Computed values

monoclinic CuPS3 in C2/m, No. 12 by HSEsol → calculated minimum direct energy gap 2.18 eV, volumetric mass density 3.06 g/cm3, E_compound − E_competing phases 58 meV per atom; vs experiment: CuPS3 (P42/mnm): band gap = 2.2 eV (298 K, UV-vis diffuse reflectance)
trigonal KP3O8 in P-3, No. 147 by HSE06 hybrid DFT → calculated minimum direct energy gap 7.44 eV